DFT results

When monoclinic CrTi2Te4 (C2/m) (ferromagnetic alignment) is calculated with BEEF-vdW, the atomic volume is 25.7 A^3/atom.
When tetragonal NbCu2Co (P4/mmm) is calculated with PET-OMat-S (machine-learned potential), the atomic volume is 13.2 A^3/atom.
When monoclinic W2Mo2Se3Te5 (Cm) is calculated with r2SCAN+rVV10, the atomic volume is 23.9 A^3/atom.
When monoclinic In4P2BiSb (Pm) (Pm configuration, 50% heteroatomic pairs) is calculated with GGA-PBEsol, the atomic volume is 30.5 A^3/atom.
We ran GGA-PBEsol on orthorhombic Ti5Ru6 (Immm) (under biaxial strain of +2% in the (100) plane) and found that its atomic volume is 15.0 A^3/atom.
When tetragonal CaZrO3 (P4/mbm) is calculated with r²SCAN, the atomic volume is 13.2 A^3/atom. Measurements on CaZrO3 (Pm-3m) find a volume of 12.99 Å³/atom (diffraction).
We ran SevenNet-l3i5 (machine-learned potential) on SrAu2BiF8 (P-1) and found that its atomic volume is 17.2 A^3/atom.
We ran GGA-PBEsol on rhombohedral KNdSe2 (R-3m) (remark: not the ground state) and found that its atomic volume is 29.8 A^3/atom.